Computed values

PBEsol run on gallium(III) arsenate (No. 65), on the lattice of AlAsO4 (remark: doubtful: two programs disagree under PBEsol) finished: theoretical direct band gap = 1.336 eV
r2SCAN run on Sr2Ni2Ru2Si3Ge (C2) finished: mass per unit volume = 6.085 g/cc, average nearest-neighbor distance = 2.508 angstrom, lattice constant a = 5.701 angstrom, b = 10.94 angstrom, lattice parameter c = 5.704 angstrom, ∠(a, c) of the conventional cell = 90.16 deg
PBEsol run on Cs2Zn2AsP (C2/m) (remark: doubtful) finished: electron effective mass = 0.33 m₀
r2SCAN run on Sn2GeSi (No. 25), -0.75% biaxial strain in the (001) plane finished: V/N = 28 Å3/atom
DD-r2SCANH run on GaAl2N3 (P-3m1), +1.2% shear strain between [0001] and [1-100] finished: theoretical bandgap = 4.8 eV; vs experiment: GaAl2N3 (alloy, P63mc): band gap = 4.87 eV (film, optical transmittance and reflectance)
HSE06 run on CoNiAs (No. 189) finished: average DOS within approximately ±0.4 eV of the Fermi level = 0.371 states/eV per atom
r2SCAN+rVV10 run on Sn2PtS3Se3 (No. 156), +2.4% uniaxial strain along [0001], other dimensions held finished: theoretical direct band gap = 1.403 eV
PBEsol run on Mg2Cd3Se3S2 (Cm) finished: bulk elastic modulus = 53 GPa
r2SCAN run on Hg2SnGeAs4 (No. 82) (remark: without LO-TO splitting) finished: highest optical phonon frequency at Γ = 249 cm⁻¹
PBEsol run on NbSn (No. 198) finished: electron-phonon coupling parameter = 0.367, electronic MFP λe (T = 300 K) = 5.462 nm
PBEsol run on HfMoSi4C6 (No. 25) finished: Debye temperature ΘD from the average sound velocity = 538.7 K
PBEsol run on Ge7S5Se2 (No. 166) (remark: without LO-TO splitting) finished: highest optical phonon frequency at Γ = 253 cm⁻¹
r2SCAN run on barium diazide (No. 70) finished: electron effective mass = 0.84 m₀
HSE06 run on GaSb3N3As (No. 156) finished: frequency of the lowest Γ-point optical mode (negative values denote imaginary frequencies) = 14.02 cm⁻¹
DD-RSH-CAM run on zinc-blende indium monophosphide finished: theoretical bandgap = 1.3 eV; vs experiment: band gap = 1.35 eV (cubic (-43m))
HLE17 run on ScSbO3 (R3m) finished: electron effective mass = 0.87 m₀